How well do first-principles methods describe Ca4GdO(BO3)3 (Cm)?

Static dielectric constant: lab: 13.3 (along b, capacitance at 100 kHz); 10.4 (along c, free permittivity ε33); 14 (along b, free permittivity ε22); 9.4 (along a, capacitance at 100 kHz) | calculated: DFT (PBE) 12; BLYP 12; revPBE 12.8; r2SCAN+D3, with HSE06's ε∞ 10.1; r2SCAN+rVV10, with HSE06's ε∞ 10; hybrid DFT (HSE06) 10.6; DFT (LDA) 10.9; r2SCAN+D4, with HSE06's ε∞ 10.2; RPBE 13.1; PBE0 10.5; HSEsol 10.2; HSE06+D3 9.94; B3LYP 10.6; r2SCAN, with HSE06's ε∞ 10.3
Density: lab: 3.736 g/cm³ (single crystal, calculated from X-ray cell) | calculated: DFT (PBE) 3.67 g/cm³; DFT (r2SCAN) 3.76 g/cm³; hybrid DFT (HSE06) 3.74 g/cm³
Volume: lab: 12.49 Å³/atom (diffraction) | calculated: LAK 12.69 Å³/atom; hybrid DFT (HSE06) 12.57 Å³/atom; r2SCAN+D3 12.37 Å³/atom; r2SCAN+D4 12.41 Å³/atom; DFT (PBEsol) 12.34 Å³/atom; rev-vdW-DF2 12.52 Å³/atom; PBE0 12.56 Å³/atom; DFT (LDA) 11.89 Å³/atom; r2SCANh 12.46 Å³/atom; vdW-DF2 13.19 Å³/atom; optB86b-vdW 12.49 Å³/atom; DFT (PBE) 12.83 Å³/atom; DFT (r2SCAN) 12.5 Å³/atom; RPBE 13.31 Å³/atom